Computed values

When ClCs<sub>2</sub>I<sub>3</sub>Sr in #71 is calculated with PET-MAD-S 1.6 (machine-learned potential), the bulk modulus is 12 GPa.
We ran vdW-DF2 on Li<sub>3</sub>P (trilithium phosphide) in #223 and found that its volume is 13.8 Å³/atom. As measured, Li3P (P63/mmc) has a volume of 14.63 Å³/atom (167 K, diffraction).
We ran PET-OMAD-S (machine-learned potential) on GaIn<sub>2</sub>PSb<sub>2</sub> in #119 and found that its volume is 29.3 Å³/atom.
When Al<sub>2</sub>As<sub>4</sub>Ga<sub>3</sub>P in #160 is calculated with GGA-PBEsol (remark: without LO-TO splitting), the top optical phonon is 377 cm-1.